Computed values

[r2SCAN] MgZnSSe (P-4m2, no. 115): static ε_r = 7.8
[PBEsol] SrCaZnTe3 (Cmcm, no. 63): static ε_r = 14.7
[r2SCAN] MgZnGeSe4 (I-4, no. 82): static ε_r = 8.4
[r2SCAN] BaSi6N8O (Imm2), at 6 GPa: static ε_r = 11.2
[PBEsol] Mg3Zn3S2Se4 (Cm, no. 8): static ε_r = 8.5
[r2SCAN] ZnCN2 (I-42d, no. 122): static ε_r = 6.7
[PBEsol+U] TiSiO4 (I-4m2): static ε_r = 13.6; vs measured: Ti0.5Si0.5O2 (alloy): static permittivity 23 (sol-gel film calcined at 600 C, 0.5 kHz to 13 MHz, approximate)
[r2SCAN] Ca4SeTe3 (Cmmm), -1.5% uniaxial strain along [010]: static ε_r = 11.8
[r2SCAN] RbKAuAs (Ama2, no. 40), under 3 GPa pressure (remark: doubtful): static ε_r = 10.3
[r2SCAN] BiInO3 (Pna2_1, no. 33), +2.4% equibiaxial strain in (001): static ε_r = 70.4; vs measured: BiInO3 (Pnma): static permittivity 45 (film, impedance analyser)
[r2SCAN] Rb2NaNbO4 (I-42m): static ε_r = 5.7
[r2SCAN] Pb2SbAsO4I2 (Amm2, no. 38) (remark: doubtful: two programs disagree under PBEsol): static ε_r = 38.4
[PBEsol] rhombohedral perovskite KNbO3, -1.5% strain applied along the [1-100] axis: static ε_r = 95.7; vs measured: unstrained KNbO3 (Amm2): static permittivity 1000 (component relevant to r42)
[PBEsol] CsRb3AuBr3 (Amm2, no. 38): static ε_r = 5.8
[r2SCAN] BaSrCaB2O6 (Cm, no. 8): static ε_r = 12.0
[r2SCAN] K3RbBr4 (Cmmm, no. 65): static ε_r = 4.9
[PBEsol+D3(BJ)-ATM] Cs2NaInH6 (Fm-3m), at 4.5 GPa: static ε_r = 8.9
[r2SCAN] Sn3PO4F3 (R3, no. 146): static ε_r = 16.0
[PBEsol] zinc-blende GaN (F-43m, no. 216), +1.2% equibiaxial strain in (110): static ε_r = 10.8; vs measured: unstrained GaN (zincblende, F-43m): static permittivity 9.3
[r2SCAN] SrZn2O3 (Immm, no. 71): static ε_r = 21.4
[PBEsol] Na2ThSb2 (P-3m1) (remark: doubtful): static ε_r = 24.1
[r2SCAN] LiBa2AgBr6 (R3, no. 146): static ε_r = 9.2
[r2SCAN] Be4Se3O (P-43m): static ε_r = 9.9
[PBEsol] Rb2SCl6 (Fm-3m, no. 225), +1% strain applied along the [111] axis: static ε_r = 8.4